{"compound": "orthorhombic Sc₅Sb₄Se", "space_group": "Immm", "method": "r2SCAN meta-GGA", "shear modulus G [GPa]": 45, "Young's modulus [GPa]": 111}
{"compound": "stannite-type Cu₂CdSiTe₄", "method": "HSE06 hybrid DFT", "calculated E_g (direct) [eV]": 1.32, "calculated band-gap energy (incl. SOC) [eV]": 1.06}
{"compound": "monoclinic Mg(BF₄)F", "space_group": "C2/c", "method": "r2SCAN meta-GGA", "elongation of the crystal's equilibrium form": 2.14, "flatness of the equilibrium crystal shape": 1.15, "Wulff area fraction of the main facet family [%]": 64, "weighted surface energy of the Wulff shape [J m-2]": 0.36, "formation energy of a 5 nm nanoparticle [eV/atom]": -3.353, "degree of sphericity of the equilibrium crystal habit": 0.81}
{"compound": "Ca3Ir4Si4", "space_group": "I-43m", "method": "r2SCAN meta-GGA", "volume per atom [A^3/atom]": 19, "expt.": "volume 18.55 Å³/atom (diffraction)"}
{"compound": "tetragonal La₃Si₂", "space_group": "P4/mbm", "method": "r2SCAN meta-GGA", "remark": "the magnetic order is undecided", "maximum local moment m_max [Bohr magnetons]": 0.12, "saturation magnetic polarisation J_s [T]": 0.06, "magnitude of the spin polarisation P at the Fermi energy [%]": 33, "ferromagnetic stabilization energy relative to the lowest competing magnetic order [meV per magnetic atom]": 4}
{"compound": "Y4BeBr5", "space_group": "C2/m", "method": "r2SCAN meta-GGA", "shear modulus G [GPa]": 19, "Young's modulus [GPa]": 45}
{"compound": "Y4Te2Br3", "space_group": "P-3m1", "method": "optB86b-vdW", "total magnetic moment per atom [Bohr magnetons per atom]": 0.0}
{"compound": "orthorhombic Sr₃PdSb₂", "space_group": "Pnma", "system": "carriers: electrons", "method": "HSE06 hybrid DFT", "HSE06 electron effective mass along the lightest direction [mₑ]": 0.44, "largest principal electron effective mass (HSE06) [mₑ]": 1.77, "assured electron density-of-states effective mass (HSE06) [mₑ]": 1.08, "N_v*K* (electrons, HSE06)": 2.2, "assured N_v*K* for electrons (HSE06)": 2.2, "minimum same-k energy spacing from the lowest conduction band to the next near the conduction band minimum in HSE06 [eV]": 0.00}
{"compound": "RbHgBr3", "space_group": "C2/c", "method": "r2SCAN+rVV10", "ρ_calc [g/cm³]": 5.03, "E_hull (compound itself excluded from the hull) [meV atom⁻¹]": 30, "cohesive energy per atom [eV/atom]": 2.33}
{"compound": "Ti4GaN2", "space_group": "Cmcm", "method": "r2SCAN meta-GGA", "total magnetic moment per atom [Bohr magnetons per atom]": 0.0}
{"compound": "monoclinic In₂GeSe₄", "space_group": "C2/m", "method": "HSE06 hybrid DFT", "N_v*K* for holes (HSE06)": 4.1, "m_h* in the lightest direction (HSE06) [mₑ]": 0.22, "largest eigenvalue of the HSE06 hole effective mass tensor [mₑ]": 1.96, "minimum vertical separation between the two highest valence bands near the VBM (HSE06) [eV]": 0.94, "assured HSE06 complexity factor for holes": 1.6, "assured DOS mass m_d* for holes from HSE06 [mₑ]": 0.56}
{"compound": "hexagonal Hf₅Al₃C", "space_group": "P6₃/mcm", "system": "(10-10) face", "method": "r2SCAN meta-GGA", "electron work function [eV]": 4.7}
{"compound": "monoclinic Mg₂CdTe₃", "space_group": "Cc", "method": "HSE06+D3", "total magnetic moment per atom [Bohr magnetons per atom]": 0.0}
{"compound": "monoclinic Ti₅Nb₂Mo₅", "space_group": "C2/m", "system": "(51-1) face", "method": "r2SCAN meta-GGA", "electron work function [eV]": 4.6}
{"compound": "tetragonal ordered BeSn₀.₅Si₀.₅As₂", "space_group": "I-4", "method": "G0W0 with spin-orbit coupling", "calculated band-gap energy [eV]": 1.4}
{"compound": "tetragonal InSn₂I₅", "space_group": "I4/mcm", "system": "(001) face", "method": "r2SCAN+rVV10", "CO adsorption energy with the functional used in this calculation [eV]": -0.149, "adsorbate bond length d(CO) [Å]": 1.126}